Relaxed structures from a DFT study of Se on O's site in MoO3 (Pnma)

They can include metastable forms and reference structures, such as a clean host or a free molecule. Learned potentials proposed many of the starting structures, and made any amorphous part.

A periodic cell (Mo32O95Se, charge +6), relaxed in HSE06 with forces of up to 0.16 eV/Å left:
128
Lattice="0 7.3568 -7.8071 0 -7.3568 -7.8071 -13.7642 0 0" pbc="T T T"
Mo -13.414 0.93 -14.565
Mo -5.479 0.926 -14.006
O -3.839 0.925 -13.835
O -6.027 -0.913 -13.695
O -0.936 -0.408 -13.658
O -9.881 -0.814 -13.607
O -7.741 0.927 -13.601
Mo -8.263 -0.904 -13.268
O -12.292 0.924 -13.305
O -2.979 -0.872 -11.951
O -2.979 2.717 -11.952
O -0.895 -2.693 -11.862
Mo -1.348 -0.869 -11.909
Mo -1.349 2.715 -11.906
O -5.711 -2.744 -11.776
O -5.669 0.928 -11.784
O -8.189 -0.945 -11.557
O -8.187 2.798 -11.556
O -12.73 -0.899 -11.538
O -12.727 2.743 -11.536
O -10.688 -2.839 -11.406
O -10.546 0.92 -11.358
O -0.816 0.925 -11.434
Mo -12.328 -2.772 -11.326
Mo -12.177 0.92 -11.223
Mo -5.414 -2.678 -10.091
Mo -5.463 0.927 -10.081
Mo -5.414 4.531 -10.09
O -3.773 -2.665 -10.002
O -3.773 4.515 -10.003
O -1.359 -4.453 -9.907
O -3.823 0.929 -9.91
O -6.059 -4.558 -9.781
O -1.205 -1.015 -9.827
O -6.021 -0.912 -9.781
O -6.024 2.767 -9.778
O -1.208 2.866 -9.828
O -9.925 -5.121 -9.674
O -7.943 -2.802 -9.736
O -7.865 0.927 -9.733
O -7.953 4.657 -9.735
O -12.663 -2.916 -9.641
O -12.662 4.762 -9.646
Mo -8.087 -4.581 -9.495
O -10.02 -0.895 -9.467
O -12.476 0.919 -9.503
O -10.023 2.745 -9.473
Mo -8.374 -0.876 -9.407
Mo -8.376 2.728 -9.408
Mo -1.6 -4.513 -8.22
Mo -1.599 6.365 -8.221
Mo -1.435 -0.919 -8.099
Mo -1.439 2.773 -8.099
O -1.289 -6.432 -8.014
O -3.218 -4.402 -7.988
O -3.064 -0.942 -7.959
O -3.068 2.796 -7.959
O -3.217 6.253 -7.989
O -5.682 -6.431 -7.913
O -5.667 -2.747 -7.926
O -5.723 0.927 -7.918
O -0.944 0.927 -7.895
O -5.669 4.604 -7.926
O -8.095 -4.648 -7.819
O -10.797 -2.992 -7.756
O -10.795 4.854 -7.76
O -8.092 6.503 -7.819
O -0.905 -2.816 -7.718
O -12.801 -0.96 -7.741
O -8.058 -0.933 -7.729
O -12.799 2.815 -7.744
O -8.066 2.787 -7.729
O -0.906 4.666 -7.718
O -12.961 -4.888 -7.647
Mo -12.324 0.939 -7.556
O -12.964 6.737 -7.65
Mo -12.405 -2.811 -7.455
Mo -12.403 4.684 -7.458
O -10.696 0.935 -7.447
Mo -5.502 -2.739 -6.204
Mo -5.501 0.927 -6.214
Mo -5.503 4.593 -6.204
O -3.861 0.926 -6.057
O -3.87 -2.748 -5.974
O -1.22 -0.889 -5.969
O -1.221 2.738 -5.97
O -3.87 4.601 -5.976
O -0.934 -5.102 -5.852
O -6.026 -4.591 -5.89
O -6.027 -0.907 -5.869
O -6.027 2.762 -5.871
O -9.881 -4.687 -5.797
O -7.778 -2.778 -5.848
O -9.945 -1.054 -5.803
O -12.812 0.923 -5.824
O -7.865 0.927 -5.843
O -9.947 2.908 -5.793
O -7.779 4.632 -5.849
O -12.493 -2.846 -5.744
O -12.489 4.699 -5.749
Mo -8.263 -4.598 -5.46
Mo -8.32 -0.93 -5.549
Mo -8.321 2.784 -5.548
Mo -1.48 -0.91 -4.264
Mo -1.479 2.758 -4.265
O -10.722 0.918 -4.203
O -0.897 -2.817 -4.056
O -3.113 -0.917 -4.128
O -3.111 2.768 -4.127
O -5.712 -2.76 -3.968
Mo -12.343 0.921 -3.995
O -5.633 0.928 -3.97
O -12.88 -0.885 -3.916
O -0.982 0.924 -3.889
O -12.879 2.733 -3.92
O -8.189 -0.92 -3.822
O -8.181 2.775 -3.823
O -10.686 -2.669 -3.602
Mo -12.325 -2.743 -3.523
Mo -5.445 0.927 -2.276
O -1.358 -1.055 -2.1
O -3.805 0.924 -2.068
O -6.063 -0.945 -1.977
O -12.151 0.931 -2.006
O -7.637 0.928 -1.988
O -9.926 -0.376 -1.861
Mo -8.088 -0.922 -1.688
Se -10.746 0.931 -1.104

A periodic cell (Mo32O95Se, charge +5, net moment 1 μB), relaxed in HSE06 with forces of up to 0.13 eV/Å left:
128
Lattice="0 7.3568 -7.8071 0 -7.3568 -7.8071 -13.7642 0 0" pbc="T T T"
Mo -13.415 0.922 -14.59
Mo -5.474 0.917 -14.009
O -3.835 0.919 -13.835
O -6.018 -0.923 -13.7
O -0.952 -0.426 -13.672
O -9.876 -0.819 -13.61
O -7.732 0.917 -13.608
Mo -8.258 -0.914 -13.278
O -12.297 0.917 -13.322
O -0.907 -2.696 -11.861
O -2.975 -0.877 -11.944
Mo -1.341 -0.873 -11.922
O -2.974 2.711 -11.946
Mo -1.339 2.709 -11.919
O -5.71 -2.753 -11.783
O -5.667 0.917 -11.787
O -8.174 -0.955 -11.567
O -8.179 2.79 -11.567
O -12.749 -0.907 -11.535
O -12.751 2.742 -11.536
O -10.69 -2.855 -11.428
O -10.537 0.919 -11.375
O -0.824 0.918 -11.444
Mo -12.333 -2.788 -11.338
Mo -12.172 0.918 -11.264
Mo -5.419 -2.693 -10.096
Mo -5.46 0.917 -10.083
Mo -5.418 4.527 -10.094
O -3.78 -2.675 -10.001
O -3.779 4.509 -10.001
O -1.364 -4.46 -9.895
O -3.822 0.918 -9.911
O -6.057 -4.57 -9.789
O -1.197 -1.022 -9.827
O -6.02 -0.922 -9.783
O -6.02 2.757 -9.784
O -1.199 2.859 -9.828
O -9.917 -5.131 -9.679
O -7.931 -2.814 -9.745
O -7.867 0.916 -9.74
O -7.934 4.648 -9.745
O -12.651 -2.913 -9.639
O -12.652 4.749 -9.641
Mo -8.105 -4.596 -9.501
O -10.015 -0.919 -9.494
O -12.474 0.918 -9.538
O -10.016 2.752 -9.489
Mo -8.371 -0.891 -9.42
Mo -8.372 2.722 -9.419
Mo -1.611 -4.517 -8.211
Mo -1.604 6.355 -8.212
Mo -1.411 -0.926 -8.101
Mo -1.411 2.761 -8.101
O -1.308 -6.437 -8.006
O -3.233 -4.409 -7.988
O -3.043 -0.946 -7.954
O -3.043 2.782 -7.953
O -3.226 6.245 -7.986
O -5.679 -6.439 -7.915
O -5.665 -2.757 -7.927
O -5.719 0.917 -7.921
O -0.925 0.919 -7.902
O -5.665 4.592 -7.928
O -8.086 -4.658 -7.824
O -10.781 4.829 -7.751
O -8.09 6.495 -7.825
O -12.958 -4.912 -7.669
O -10.776 -2.981 -7.748
O -0.917 -2.83 -7.713
O -12.807 -1.006 -7.722
O -8.063 -0.946 -7.738
O -12.804 2.844 -7.722
O -8.06 2.78 -7.739
O -0.914 4.664 -7.714
O -12.97 6.749 -7.668
Mo -12.254 0.918 -7.645
Mo -12.393 -2.812 -7.468
O -10.63 0.915 -7.498
Mo -12.396 4.651 -7.466
Mo -5.496 -2.748 -6.206
Mo -5.495 0.917 -6.216
Mo -5.496 4.583 -6.207
O -3.856 0.917 -6.059
O -3.865 -2.754 -5.976
O -1.217 -0.89 -5.967
O -1.216 2.727 -5.967
O -3.864 4.588 -5.977
O -0.947 -5.097 -5.867
O -6.02 -4.599 -5.891
O -7.775 -2.789 -5.859
O -6.02 -0.917 -5.876
O -7.86 0.918 -5.855
O -6.02 2.752 -5.876
O -7.774 4.624 -5.859
O -9.875 -4.705 -5.809
O -9.944 -1.064 -5.798
O -12.781 0.919 -5.829
O -9.943 2.901 -5.805
O -12.502 -2.887 -5.75
O -12.501 4.723 -5.747
Mo -8.32 -0.938 -5.56
Mo -8.32 2.774 -5.56
Mo -8.258 -4.607 -5.471
Mo -1.458 -0.915 -4.263
Mo -1.458 2.752 -4.263
O -10.711 0.921 -4.218
O -0.908 -2.826 -4.055
O -3.094 -0.924 -4.112
Mo -12.346 0.919 -4.103
O -3.094 2.761 -4.114
O -5.71 -2.768 -3.975
O -5.629 0.917 -3.98
O -12.904 -0.919 -3.915
O -0.975 0.918 -3.891
O -12.905 2.755 -3.911
O -8.168 -0.931 -3.835
O -8.174 2.766 -3.835
O -10.69 -2.669 -3.621
Mo -12.333 -2.733 -3.532
Mo -5.446 0.918 -2.284
O -1.359 -1.06 -2.089
O -3.809 0.917 -2.069
O -6.059 -0.951 -1.981
O -12.156 0.914 -2.031
O -7.634 0.919 -1.996
O -9.914 -0.391 -1.881
Mo -8.103 -0.929 -1.696
Se -10.784 0.913 -1.133

A periodic cell (Mo32O95Se, charge +4), relaxed in HSE06 with forces of up to 0.16 eV/Å left:
128
Lattice="0 7.3568 -7.8071 0 -7.3568 -7.8071 -13.7642 0 0" pbc="T T T"
O -9.792 -0.489 -14.143
Mo -5.429 0.983 -13.974
O -1.228 -0.935 -13.773
O -3.792 0.897 -13.781
O -12.513 0.87 -13.69
O -7.651 0.954 -13.679
O -6.087 -0.914 -13.616
Mo -8.106 -0.904 -13.409
Mo -1.404 2.744 -12.05
Mo -1.403 -0.945 -12.044
O -3.038 2.736 -11.865
O -5.681 -2.732 -11.814
O -3.036 -0.915 -11.847
O -8.333 -0.848 -11.758
O -0.855 0.901 -11.76
O -5.667 0.959 -11.788
O -0.894 -2.779 -11.723
O -12.878 -0.937 -11.699
O -12.852 2.729 -11.711
O -10.715 -2.729 -11.596
O -10.739 0.865 -11.625
O -8.14 2.759 -11.625
Mo -12.351 -2.772 -11.374
Mo -12.365 0.895 -11.339
Mo -5.431 -2.705 -10.103
Mo -5.469 0.938 -10.077
Mo -5.413 4.568 -10.082
O -3.796 -2.673 -9.955
O -3.836 0.922 -9.893
O -3.779 4.557 -9.935
O -1.258 -4.617 -9.77
O -5.917 -4.548 -9.778
O -7.813 -2.717 -9.804
O -6.031 -0.893 -9.81
O -1.203 -0.93 -9.838
O -1.224 2.712 -9.844
O -6.015 2.788 -9.751
O -7.922 4.64 -9.769
O -12.527 -2.784 -9.661
O -7.81 0.92 -9.743
O -12.574 4.564 -9.667
O -9.945 -0.902 -9.575
O -12.503 0.899 -9.638
O -9.976 2.699 -9.6
O -9.869 -4.774 -9.508
Mo -8.217 -4.552 -9.451
Mo -8.312 -0.909 -9.37
Mo -8.343 2.724 -9.425
Mo -1.557 -4.518 -8.087
Mo -1.427 -0.917 -8.134
Mo -1.448 2.694 -8.14
Mo -1.545 6.308 -8.095
O -3.196 -4.493 -7.977
O -3.065 -0.921 -7.97
O -3.086 2.715 -7.967
O -3.183 6.331 -7.965
O -5.617 -6.449 -7.87
O -5.641 -2.686 -7.896
O -5.703 0.917 -7.886
O -5.652 4.64 -7.873
O -0.942 -6.459 -7.809
O -12.72 -4.67 -7.793
O -7.931 -4.52 -7.764
O -0.9 -2.779 -7.805
O -12.841 -0.936 -7.784
O -0.895 0.891 -7.808
O -12.867 2.721 -7.787
O -0.941 4.547 -7.805
O -12.861 6.408 -7.804
O -7.756 6.401 -7.816
Se -10.109 -6.726 -7.672
O -10.662 -2.756 -7.652
O -8.104 -0.926 -7.675
O -8.124 2.782 -7.719
O -10.71 4.581 -7.67
O -10.687 0.913 -7.605
Mo -12.794 -6.473 -7.541
Mo -12.301 -2.733 -7.49
Mo -12.351 4.52 -7.487
Mo -12.326 0.896 -7.442
Mo -5.433 -2.694 -6.187
Mo -5.457 0.918 -6.183
Mo -5.432 4.562 -6.161
O -1.216 -4.636 -5.976
O -3.8 -2.693 -5.996
O -3.821 0.911 -6.037
O -3.8 4.578 -5.993
O -9.845 -4.757 -5.854
O -5.946 -4.552 -5.876
O -1.218 -0.932 -5.936
O -1.229 2.719 -5.933
O -6 2.779 -5.88
O -7.894 4.653 -5.862
O -12.529 -2.785 -5.79
O -7.797 -2.731 -5.793
O -6.004 -0.894 -5.821
O -7.825 0.916 -5.817
O -12.558 4.57 -5.786
O -9.973 -0.931 -5.732
O -12.555 0.896 -5.738
O -9.978 2.733 -5.683
Mo -8.222 -4.57 -5.524
Mo -8.351 -0.91 -5.496
Mo -8.342 2.73 -5.535
Mo -1.413 -0.929 -4.231
Mo -1.414 2.73 -4.227
O -5.657 -2.764 -3.973
O -3.05 -0.915 -4.036
O -5.617 0.963 -3.99
O -3.05 2.737 -4.027
O -0.898 -2.788 -3.926
O -12.879 -0.939 -3.861
O -0.887 0.9 -3.879
O -12.855 2.731 -3.854
O -8.254 -0.878 -3.754
O -10.718 0.866 -3.756
O -8.098 2.785 -3.834
O -10.709 -2.742 -3.724
Mo -12.354 -2.784 -3.565
Mo -12.352 0.894 -3.561
Mo -5.423 0.978 -2.288
O -3.792 0.898 -2.068
O -1.267 -0.956 -1.974
O -6.032 -0.919 -2.023
O -7.648 0.952 -1.942
O -12.498 0.881 -1.817
Mo -8.073 -0.916 -1.665
O -9.848 -0.399 -1.291

A periodic cell (Mo32O95Se, charge +3, net moment 1 μB), relaxed in HSE06 with forces of up to 0.16 eV/Å left:
128
Lattice="0 7.3568 -7.8071 0 -7.3568 -7.8071 -13.7642 0 0" pbc="T T T"
O -9.771 -0.501 -14.135
Mo -5.416 0.982 -13.971
O -1.237 -0.936 -13.758
O -3.787 0.895 -13.757
O -12.449 0.891 -13.686
O -7.643 0.952 -13.678
O -6.074 -0.914 -13.613
Mo -8.095 -0.905 -13.403
Mo -1.411 -0.939 -12.041
Mo -1.415 2.748 -12.043
O -3.055 2.745 -11.857
O -5.661 -2.734 -11.808
O -3.049 -0.921 -11.843
O -8.319 -0.85 -11.75
O -0.865 0.904 -11.761
O -5.675 0.957 -11.785
O -0.896 -2.778 -11.73
O -12.88 -0.925 -11.721
O -12.853 2.727 -11.716
O -10.707 -2.719 -11.602
O -10.728 0.866 -11.6
O -8.115 2.757 -11.618
Mo -12.35 -2.763 -11.394
Mo -12.364 0.899 -11.351
Mo -5.416 -2.708 -10.095
Mo -5.459 0.935 -10.075
Mo -5.399 4.568 -10.076
O -3.783 -2.69 -9.935
O -3.827 0.92 -9.909
O -3.768 4.569 -9.916
O -1.257 -4.593 -9.814
O -5.909 -4.55 -9.772
O -7.799 -2.719 -9.803
O -6.017 -0.895 -9.806
O -1.218 -0.915 -9.843
O -1.24 2.703 -9.843
O -7.902 4.637 -9.773
O -12.54 -2.746 -9.69
O -12.526 0.895 -9.652
O -7.808 0.916 -9.736
O -5.999 2.786 -9.746
O -12.591 4.54 -9.689
O -9.939 -0.918 -9.563
O -9.967 2.707 -9.597
O -9.859 -4.766 -9.528
Mo -8.21 -4.555 -9.45
Mo -8.307 -0.916 -9.369
Mo -8.335 2.724 -9.426
Mo -1.478 -4.534 -8.117
Mo -1.447 -0.908 -8.139
Mo -1.466 2.693 -8.139
Mo -1.502 6.326 -8.116
O -3.089 -0.882 -7.971
O -3.109 2.684 -7.962
O -5.598 -6.452 -7.87
O -3.121 -4.571 -7.937
O -5.638 -2.689 -7.894
O -5.689 0.914 -7.884
O -5.647 4.641 -7.873
O -3.143 6.395 -7.93
O -0.926 -6.461 -7.828
O -12.948 -4.563 -7.818
O -7.938 -4.522 -7.759
O -0.963 -2.74 -7.804
O -12.869 -0.941 -7.782
O -0.898 0.894 -7.799
O -12.888 2.718 -7.791
O -0.999 4.524 -7.805
O -13.002 6.324 -7.824
O -7.743 6.399 -7.816
Se -10.117 -6.746 -7.672
O -10.718 -2.832 -7.664
O -8.089 -0.934 -7.673
O -8.111 2.786 -7.72
O -10.746 4.621 -7.688
O -10.714 0.906 -7.618
Mo -12.736 -6.492 -7.536
Mo -12.359 -2.78 -7.475
Mo -12.389 4.537 -7.486
Mo -12.357 0.884 -7.444
Mo -5.419 -2.697 -6.185
Mo -5.451 0.916 -6.178
Mo -5.423 4.563 -6.16
O -1.228 -4.624 -5.952
O -3.787 -2.692 -6.006
O -3.817 0.911 -6.02
O -3.793 4.579 -5.998
O -5.933 -4.552 -5.876
O -1.227 -0.915 -5.929
O -1.231 2.711 -5.928
O -5.991 2.777 -5.88
O -7.868 4.651 -5.858
O -9.838 -4.743 -5.827
O -12.549 -2.768 -5.762
O -7.785 -2.734 -5.789
O -5.995 -0.896 -5.818
O -7.823 0.916 -5.823
O -12.57 4.554 -5.775
O -9.966 -0.946 -5.742
O -12.567 0.896 -5.737
O -9.967 2.747 -5.693
Mo -8.214 -4.57 -5.52
Mo -8.346 -0.913 -5.5
Mo -8.333 2.732 -5.539
Mo -1.42 -0.926 -4.226
Mo -1.418 2.735 -4.223
O -5.636 -2.766 -3.969
O -3.061 -0.913 -4.041
O -5.624 0.964 -3.986
O -3.059 2.742 -4.037
O -0.905 -2.779 -3.923
O -0.889 0.904 -3.871
O -12.878 -0.927 -3.846
O -8.245 -0.878 -3.758
O -10.71 0.868 -3.786
O -12.848 2.727 -3.845
O -8.089 2.782 -3.837
O -10.704 -2.738 -3.719
Mo -12.355 -2.782 -3.581
Mo -12.343 0.899 -3.558
Mo -5.41 0.977 -2.285
O -3.779 0.902 -2.086
O -1.28 -0.967 -2.004
O -6.019 -0.919 -2.023
O -7.639 0.951 -1.938
O -12.437 0.887 -1.808
Mo -8.061 -0.919 -1.666
O -9.828 -0.405 -1.299

A periodic cell (Mo32O95Se, charge +2), relaxed in HSE06 with forces of up to 0.22 eV/Å left:
128
Lattice="0 7.3568 -7.8071 0 -7.3568 -7.8071 -13.7642 0 0" pbc="T T T"
Mo -5.431 0.864 -13.997
O -3.798 0.979 -13.776
O -5.888 -0.961 -13.699
O -1.253 -0.885 -13.737
O -7.641 0.858 -13.69
O -9.845 -0.912 -13.551
O -12.568 1.02 -13.589
Mo -8.205 -0.975 -13.342
Mo -1.441 -0.91 -12.02
Mo -1.438 2.781 -12.015
O -5.589 -2.755 -11.813
O -3.078 -0.907 -11.835
O -5.651 0.92 -11.804
O -8.269 2.713 -11.769
O -3.072 2.778 -11.814
O -0.922 -2.745 -11.714
O -12.903 -0.888 -11.686
O -0.901 0.936 -11.722
O -10.742 -2.706 -11.552
O -8.035 -0.928 -11.638
O -10.775 0.928 -11.55
O -12.905 2.767 -11.643
Mo -12.378 -2.733 -11.357
Mo -12.406 0.933 -11.294
Mo -5.404 -2.743 -10.104
Mo -5.445 0.922 -10.094
Mo -5.457 4.582 -10.107
O -3.77 -2.733 -9.89
O -3.81 0.956 -9.908
O -3.819 4.57 -9.945
O -9.825 -4.554 -9.767
O -5.917 -4.597 -9.817
O -1.29 -4.556 -9.811
O -7.706 -2.736 -9.801
O -5.939 -0.913 -9.776
O -1.246 -0.881 -9.82
O -7.787 0.926 -9.768
O -6.021 2.753 -9.803
O -1.227 2.764 -9.813
O -7.804 4.58 -9.792
O -12.586 -2.718 -9.651
Mo -8.182 -4.565 -9.553
O -9.909 -0.94 -9.622
O -12.563 0.922 -9.593
O -9.929 2.753 -9.611
O -12.55 4.625 -9.643
Mo -8.272 -0.912 -9.45
Mo -8.291 2.758 -9.418
Mo -1.515 -4.519 -8.112
Mo -1.473 -0.871 -8.114
Mo -1.45 2.75 -8.108
Mo -1.497 6.392 -8.102
O -5.611 -6.439 -7.895
O -3.154 -4.577 -7.929
O -5.657 -2.79 -7.884
O -3.112 -0.861 -7.945
O -5.666 0.908 -7.895
O -3.089 2.732 -7.944
O -5.621 4.556 -7.907
O -3.138 6.41 -7.94
O -0.938 -6.422 -7.837
O -8.01 -4.6 -7.829
O -13.049 -4.546 -7.782
O -0.998 -2.708 -7.79
O -0.907 0.936 -7.782
O -12.87 2.772 -7.758
O -0.949 4.594 -7.783
O -7.993 6.419 -7.771
O -12.875 -0.906 -7.746
O -8.073 -0.945 -7.738
O -8.088 2.758 -7.717
O -12.941 6.456 -7.737
Se -10.315 -6.12 -7.559
O -10.787 -2.887 -7.625
O -10.719 0.935 -7.604
O -10.74 4.645 -7.636
Mo -12.678 -6.407 -7.454
Mo -12.424 -2.737 -7.447
Mo -12.357 0.932 -7.417
Mo -12.378 4.593 -7.449
Mo -5.464 -2.753 -6.178
Mo -5.441 0.895 -6.189
Mo -5.389 4.542 -6.201
O -9.874 -5.206 -6.08
O -3.83 -2.784 -5.989
O -3.804 0.884 -6.019
O -3.751 4.537 -6.026
O -6.122 -4.616 -5.866
O -1.269 -4.589 -5.924
O -7.905 -2.828 -5.891
O -6.001 -0.956 -5.882
O -1.227 -0.88 -5.913
O -7.8 0.898 -5.867
O -5.941 2.726 -5.878
O -1.213 2.749 -5.911
O -7.72 4.576 -5.868
O -12.617 -2.752 -5.738
O -9.972 -0.919 -5.741
O -12.571 0.94 -5.711
O -9.918 2.791 -5.677
O -12.581 4.602 -5.742
Mo -8.166 -4.657 -5.639
Mo -8.335 -0.924 -5.573
Mo -8.276 2.74 -5.566
Mo -1.425 -0.897 -4.207
Mo -1.43 2.758 -4.207
O -5.702 -2.792 -4.011
O -3.064 -0.908 -4.034
O -5.628 0.883 -4.009
O -3.07 2.739 -4.047
O -0.908 -2.739 -3.897
O -8.113 -0.955 -3.868
O -7.985 2.752 -3.87
O -10.738 -2.798 -3.782
O -12.863 -0.891 -3.826
O -10.713 0.924 -3.795
O -0.89 0.932 -3.846
O -12.865 2.757 -3.81
Mo -12.374 -2.75 -3.547
Mo -12.333 0.934 -3.518
Mo -5.423 0.908 -2.302
O -3.786 0.901 -2.103
O -5.955 -0.943 -1.988
O -1.257 -0.93 -1.992
O -7.702 0.91 -1.994
O -9.895 -0.787 -1.766
O -12.381 0.922 -1.762
Mo -8.242 -0.916 -1.663

A periodic cell (Mo32O95Se), relaxed in HSE06 with forces of up to 0.32 eV/Å left:
128
Lattice="0 7.3568 -7.8071 0 -7.3568 -7.8071 -13.7642 0 0" pbc="T T T"
Mo -5.425 0.92 -13.988
O -3.787 0.92 -13.803
O -5.938 -0.923 -13.679
O -1.286 -0.916 -13.736
O -7.736 0.92 -13.656
O -9.85 -0.983 -13.5
O -12.744 0.921 -13.535
Mo -8.208 -0.934 -13.323
Mo -1.471 -0.919 -12.027
Mo -1.47 2.759 -12.027
O -5.615 -2.75 -11.792
O -3.11 -0.925 -11.834
O -5.632 0.921 -11.791
O -3.11 2.765 -11.835
O -0.954 -2.758 -11.725
O -12.927 -0.922 -11.691
O -0.969 0.92 -11.702
O -12.926 2.762 -11.69
O -10.763 -2.752 -11.571
O -8.015 -0.912 -11.617
O -10.773 0.919 -11.632
O -8.014 2.752 -11.617
Mo -12.403 -2.758 -11.389
Mo -12.408 0.92 -11.401
Mo -5.411 -2.745 -10.084
Mo -5.414 0.92 -10.082
Mo -5.411 4.584 -10.084
O -3.773 -2.746 -9.895
O -3.776 0.92 -9.909
O -3.773 4.585 -9.896
O -5.931 -4.59 -9.78
O -1.294 -4.579 -9.837
O -7.704 -2.741 -9.767
O -5.929 -0.912 -9.764
O -1.255 -0.916 -9.834
O -5.929 2.751 -9.763
O -1.256 2.757 -9.834
O -7.704 4.58 -9.767
O -9.844 -4.532 -9.674
O -12.609 -2.761 -9.681
O -12.572 0.919 -9.685
O -7.747 0.92 -9.738
O -12.61 4.603 -9.681
O -9.891 -0.931 -9.632
O -9.892 2.771 -9.633
Mo -8.205 -4.576 -9.464
Mo -8.254 -0.916 -9.439
Mo -8.254 2.756 -9.439
Mo -1.496 -4.574 -8.132
Mo -1.463 -0.907 -8.127
Mo -1.464 2.747 -8.127
Mo -1.496 6.414 -8.131
O -5.63 -6.438 -7.889
O -3.137 -4.564 -7.936
O -5.623 -2.754 -7.889
O -3.104 -0.886 -7.946
O -5.628 0.919 -7.889
O -3.104 2.726 -7.945
O -5.623 4.595 -7.889
O -3.138 6.404 -7.937
O -1.024 -6.437 -7.835
O -13.011 -4.57 -7.793
O -0.979 -2.739 -7.809
O -12.902 -0.919 -7.796
O -0.923 0.92 -7.813
O -12.902 2.76 -7.798
O -0.979 4.579 -7.809
O -13.01 6.41 -7.792
O -8.028 6.413 -7.75
Se -10.415 -6.436 -7.664
O -8.029 -4.574 -7.75
O -10.782 -2.814 -7.677
O -8.06 -0.932 -7.727
O -10.737 0.92 -7.677
O -8.06 2.772 -7.728
O -10.782 4.653 -7.677
Mo -12.421 -2.765 -7.482
Mo -12.378 0.92 -7.49
Mo -12.421 4.605 -7.481
Mo -12.566 -6.437 -7.442
Mo -5.418 -2.748 -6.181
Mo -5.42 0.92 -6.18
Mo -5.418 4.587 -6.181
O -3.78 -2.743 -5.994
O -3.782 0.919 -5.997
O -3.78 4.583 -5.994
O -5.939 -4.594 -5.873
O -1.285 -4.601 -5.929
O -5.936 -0.915 -5.869
O -1.253 -0.91 -5.934
O -7.751 0.92 -5.864
O -5.936 2.754 -5.87
O -1.252 2.75 -5.934
O -12.609 -2.757 -5.77
O -7.713 -2.751 -5.841
O -12.57 0.921 -5.781
O -12.608 4.595 -5.769
O -7.713 4.591 -5.841
O -9.85 -4.534 -5.692
O -9.9 -0.93 -5.708
O -9.9 2.771 -5.708
Mo -8.208 -4.583 -5.516
Mo -8.259 -0.915 -5.547
Mo -8.259 2.755 -5.547
Mo -1.463 -0.92 -4.227
Mo -1.463 2.76 -4.227
O -3.104 2.758 -4.05
O -5.616 -2.769 -3.985
O -3.104 -0.918 -4.05
O -5.627 0.92 -3.986
O -0.954 -2.758 -3.918
O -12.923 -0.92 -3.893
O -0.956 0.92 -3.912
O -12.923 2.76 -3.891
O -10.763 -2.764 -3.763
O -8.026 -0.916 -3.842
O -8.026 2.756 -3.842
O -10.767 0.92 -3.694
Mo -12.403 -2.758 -3.582
Mo -12.417 0.92 -3.568
Mo -5.424 0.92 -2.279
O -3.786 0.92 -2.088
O -5.931 -0.927 -1.975
O -1.293 -0.938 -2.03
O -9.845 -0.985 -1.866
O -12.682 0.919 -1.875
O -7.72 0.92 -1.946
Mo -8.205 -0.941 -1.657
